According to hybrid DFT (HSE06), In2Ag2SeS3 (C2, No. 5) has a volume of 25.6 Å³ per atom.

At the hybrid DFT (HSE06) level, CsPO2N2H4 (P43212, No. 96) shows a calculated band gap of 6.36 eV.

At the HSE06+D3 level, copper aluminum ditelluride (I-42d, No. 122) shows a calculated least direct gap of 2.26 eV, a calculated band gap with spin-orbit coupling of 2.05 eV, a density of 5.46 g/cm³ and an energy above competing phases of -46 meV/atom. When it is measured, the band gap is 2.06 eV (approximate), the band gap is 2.06 eV and the density is 5.5 g/cm³ (chalcopyrite).

According to r2SCAN+U, wilhelmkleinite (ZnFe2As2O10H2) has an energy of formation of -1.52 eV per atom.

At the Boltzmann equation in r2SCAN+U level, Pb2Cu(PO4)2 (P-1) (temperature: 300) (remark: without scattering by spins) shows a mean lattice thermal conductivity in r2SCAN+U at 300 K of 1.33 W/(m K), a lattice thermal conductivity in its worst direction at 300 K by the Boltzmann equation in r2SCAN+U of 1.07 W/(m K) and a ratio of the best direction's lattice thermal conductivity to the worst's at 300 K by the Boltzmann equation in r2SCAN+U of 1.70.

According to hybrid DFT (HSE06), K2NiF4-type dicalcium silicate has a lattice thermal conductivity in HSE06 at 300 K in the best direction of 16.85 W/(m K).

According to DFT (r2SCAN), Sn3CuNb5 (P63/mcm, No. 193) has a net moment of 0.00 μB per atom.

According to r2SCAN+rVV10, Bi4As3S (Pm) has a density of 8.40 g/cm³, an energy above competing phases of 72 meV/atom, a cohesive energy of 2.85 eV/atom and a states at Fermi level of 0.43 per eV per atom.

At the DFT (r2SCAN) level, Ti4N3 (Pm-3m, No. 221) shows a volume of 10.7 Å³ per atom.

At the hybrid DFT (HSE06) level, AlScMgO4 (P21/m, No. 11) shows a calculated band gap of 6.14 eV.

At the r2SCAN+rVV10 level, pyrite FeS2 (Pa-3) shows a bulk modulus of 162 GPa. Measurements on it find a bulk modulus of 140 GPa (pyrite, 298 K).

At the DFT (r2SCAN) level, Bi4Sc5Se (C2/m, No. 12) shows a net moment of 0.00 μB per atom.

According to an independent-particle absorption spectrum (r2SCAN, shifted to HSE06's gap), hexagonal gadolinium indate has a calculated height of the onset of absorption above the band gap of 0.37 eV, a birefringence at 589 nm of 0.010 and a refractive index at 589 nm of 2.02.

According to r2SCAN+rVV10, MoMg3O6 (R-3, No. 148) has a volume of 10.7 Å³ per atom.

At the DFT (r2SCAN) level, the (010) face of Cd2SrO3 (Immm, No. 71) (remark: perhaps lowered by a distortion) shows a surface energy of 0.69 J/m².

At the r2SCAN+rVV10 level, the (211) face of ZnSiBi2 (P-4m2, No. 115) shows a surface energy of 0.52 J/m².

According to hybrid DFT (HSE06), zinc-blende ZnO has a calculated least direct gap of 2.38 eV, a density of 5.66 g/cm³ and an energy above competing phases of 11 meV/atom. As measured, it has a band gap of 3.27 eV (zinc blende). As measured, ZnO (phase not stated) has a density of 5.68 g/cm³ (single crystal, hexagonal, class 6mm).

According to DFT (r2SCAN), YMg2Cr3S8 (R-3m) has a highest zone-centre line's slope with pressure of 6.71 cm⁻¹ per GPa, a highest zone-centre line's Grüneisen parameter of 1.39, a highest Raman-active line's slope with pressure of 6.71 cm⁻¹ per GPa, a least Grüneisen parameter of a zone-centre line above 50 cm⁻¹ of -0.61, a bulk modulus under hydrostatic pressure of 78 GPa and a highest vibration at Γ, without the longitudinal shift of 377 cm⁻¹.

At the r2SCAN+DMFT at 600 K with a fixed double counting level, Mn4ThY3Si4 (P4mm, No. 99) shows a resistivity's change with a tenth of the assumed scattering rate of 8 %, a paramagnet's power factor at 600 K by DMFT of 0.0 μW/(cm K²) and a paramagnet's electronic thermal conductivity at 600 K by DMFT of 7.3 W/(m K).

At the r2SCANh level, Li4TeO5 (P-1) shows a net moment of 0.00 μB per atom.

According to DFT (r2SCAN), SnRhLa3 (Pnma, No. 62) (wavelength: 633, thickness: 10) has a least plasma energy over polarisations of 1.84 eV, a ratio of the second-greatest to the greatest of the three principal plasma energies of 0.93, a reflectance at 633 nm of 52 %, a plasmonic quality −ε1/ε2 at 633 nm of 0.00, a lightness L* of 75 and a redness a* of 2.

According to hybrid DFT (HSE06), MoMg3N4 (Pmn21, No. 31) has a calculated band gap of 4.27 eV.

At the hybrid DFT (HSE06) level, Th3PN3 (R-3, No. 148) shows a calculated least direct gap of 1.25 eV.

According to DFT (r2SCAN), gadolinium zirconate (Fd-3m, No. 227) has an energy of formation of -3.75 eV per atom.